Computed values

Compound  Symmetry  System  Method  Remark  Result  experiment
Cs2LiCo3F12  C2/m  -  PBE+U  -  maximum spin magnetic moment on a single atom 3.260 μ_B  -
Ge₅SiN₈  I-4, no. 82  -  MACE-MPA-0 (machine-learned potential)  -  bulk modulus 187 GPa  -
B₂NAs  P-4m2, no. 115  biaxially strained by +1% in the (110) plane  r²SCAN  without LO-TO splitting  highest Γ-point phonon frequency 850 cm^-1  -
211 MAX phase AlCr₂C  -  under an applied pressure of 3 GPa  PET-OMAD-S (machine-learned potential)  -  mean atomic volume 10.6 Å^3/atom  -
In5Al2N5Sb2  R3m  -  PET-OMat-S (machine-learned potential)  without LO-TO splitting  highest Γ-point phonon frequency 728 cm^-1  -
rock-salt MgS  Fm-3m  at 2.5 GPa  PET-OMAD-S (machine-learned potential)  without LO-TO splitting  highest Γ-point phonon frequency 277 cm^-1  MgS (Fm-3m) at ambient pressure: highest zone-centre phonon 240 cm⁻¹ (infrared spectroscopy)
fluorite-type CoSi2  Fm-3m  -  GFN1-xTB (tight binding)  -  Voigt–Reuss–Hill shear modulus 44.67 GPa; E_Hill 123.4 GPa; C11 219.5 GPa; C12 150.7 GPa; C44 53.21 GPa  Young's modulus 160 GPa, C11 225 GPa (single crystal, 298 K, ultrasonic), C12 138 GPa (single crystal, 298 K, ultrasonic), C44 84 GPa (single crystal, 298 K, ultrasonic)
VNbO4  Cmmm  spins ferromagnetic  PBEsol  -  formation enthalpy -2.54 eV per atom  -
Ti4V2CN  P-3m1  -  PET-OMat-S (machine-learned potential)  -  formation enthalpy -0.59 eV per atom  -
Hf3Ti2Ga3  P63/mcm  +1.6% biaxial strain in the (0001) plane  BLYP  -  total magnetic moment per atom 0.00 μ_B/atom  -
Ni3SO6  R3  +1.5% biaxial strain in the (0001) plane  HSE06  not the ground state  maximum spin magnetic moment on a single atom 1.712 μ_B  -
ZrPbCa₂O₆  Fm-3m, no. 225  -  r²SCAN  -  mean atomic volume 14.3 Å^3/atom  -
ZrTa3Nb4N8  P3m1  -0.5% biaxial strain in the (0001) plane  PET-MAD-S 1.6 (machine-learned potential)  -  mean atomic volume 10.7 Å^3/atom  -
hcp Cu  -  -  LDA  -  mean density of states in a window of roughly ±0.2 eV centred on EF 0.302 states/eV per atom; mean magnitude of the group velocity on the Fermi surface 10.13 10⁵ m/s  -
MnLa₃Br₃  Pm-3m, no. 221  ferromagnetic configuration  PBE  -  mean density of states in a window of roughly ±0.4 eV centred on EF 0.967 states/eV per atom; DOS spin polarization near EF -8.23 %; maximum spin magnetic moment on a single atom 2.687 μ_B  -
CoMgGe₂N₄  Cm, no. 8  -  LDA  -  total magnetic moment per atom 0.27 μ_B/atom  -